1. cesium iridium phosphide CsIrP (P4/nmm): r2SCAN+rVV10 imaginary part of the interband dielectric function at 3 eV 6.2, imaginary part of the interband dielectric function at 5 eV 3.9
2. Sr-Au-Al compound SrAu6Al (R-3m): r2SCAN elastic stiffness C11 146 GPa, elastic stiffness C12 80.2 GPa, elastic stiffness C13 66.4 GPa, elastic stiffness C33 119 GPa, elastic stiffness C44 2.8 GPa, elastic stiffness C14 -3.1 GPa
3. strontium gold oxide Sr4AuO6 (R-3c): r2SCAN net magnetic moment μ 0.09 μB per atom
4. BaRhIrGa2 (P4/nmm): r2SCAN density of states at the Fermi level 0.42 per eV per atom
5. SrGeTeO6 (P312): r2SCAN average net Bader charge per Sr atom 1.72 e, average net Bader charge per Ge atom 2.53 e, average net Bader charge per Te atom 3.42 e, average net Bader charge per O atom -1.28 e
6. Cu-Zr-In compound Cu2ZrIn (Fm-3m): r2SCAN volume 16.3 Å³ per atom; vs measured: volume 16.15 Å³/atom (diffraction)
7. zirconium silicide ZrSi2 (Pnma): r2SCAN intraband plasma frequency 2.42 eV, RMS Fermi velocity 5.51 ×10⁵ m/s, product of electrical resistivity ρ and carrier mean free path λ 48.9 ×10⁻¹⁶ Ω m², lowest plasma frequency ωp 2.16 eV, largest principal plasma frequency 2.59 eV, ρ0λ along the best axis 45.4 ×10⁻¹⁶ Ω m²
8. Mg-Pd compound Mg5Pd (Cmmm): r2SCAN intraband plasma frequency 6.62 eV, RMS Fermi velocity 10.8 ×10⁵ m/s, product of electrical resistivity ρ and carrier mean free path λ 12.5 ×10⁻¹⁶ Ω m², lowest plasma frequency ωp 5.97 eV, largest principal plasma frequency 6.97 eV, ρ0λ along the best axis 11.5 ×10⁻¹⁶ Ω m²
9. titanium nickel antimonide TiNi15Sb4 (P4/mmm): r2SCAN number of electrons in occupied 3d states per Ti atom 2.9, Ti 3d-band center vs. EF (occupied states) -2.89 eV, number of electrons in occupied 3d states per Ni atom 8.9, Ni 3d-band center vs. EF (occupied states) -2.12 eV, number of electrons in occupied 5s states per Sb atom 1.6, Sb 5s-band center vs. EF (occupied states) -11.14 eV
10. calcium yttrium iridium boride CaYIr6B4 (Pmmm): r2SCAN (remark: metallic, and in good metals electrons carry most of the heat) ratio of bulk to shear moduli (K/G) 1.77, vl 5.65 km s⁻¹, vt 3.21 km s⁻¹, mean sound speed 3.57 km s⁻¹, Debye temperature 448 K, κph,min 1.2 W/m-K
11. La2ZrN2Se2 (I4/mmm): r2SCAN electron density-of-states effective mass 1.0 m0, effective conduction band density of states (300 K) 2.5e+19 cm^-3, gap to the next-higher conduction band 0.25 eV, hole effective mass 0.46 m0, density-of-states mass md* for holes 0.86 m0, VB effective density of states at 300 K 2e+19 cm^-3
12. yttrium platinum germanide Y2Pt6Ge (C2/m): r2SCAN absorption cross section per unit volume of a small sphere in water from 400 to 700 nm 15 μm²/μm³, absorption cross section per unit volume of a small sphere in water from 700 to 1350 nm 4.5 μm²/μm³
13. CrRu5Si4 (P4/mmm): r2SCAN average net Bader charge per Cr atom 0.83 e, average net Bader charge per Ru atom -0.82 e, average net Bader charge per Si atom 0.82 e
14. Ba-Ga compound Ba5Ga6 (Cmmm): r2SCAN number of electrons in occupied 5p states per Ba atom 6.0, Ba 5p-band center vs. EF (occupied states) -14.06 eV, number of electrons in occupied 4s states per Ga atom 1.3, Ga 4s-band center vs. EF (occupied states) -5.82 eV, number of electrons in occupied 4p states per Ga atom 2.7, Ga 4p-band center vs. EF (occupied states) -1.65 eV
15. Hf-Ti-Fe compound HfTi2Fe9 (R-3m): r2SCAN density of states at the Fermi level 0.37 per eV per atom
16. Y-Ir-Zn compound Y6IrZn5 (Cmmm): r2SCAN intraband plasma frequency 3.16 eV, RMS Fermi velocity 3.71 ×10⁵ m/s, product of electrical resistivity ρ and carrier mean free path λ 19.2 ×10⁻¹⁶ Ω m², lowest plasma frequency ωp 2.83 eV, largest principal plasma frequency 3.59 eV, ρ0λ along the best axis 15.2 ×10⁻¹⁶ Ω m²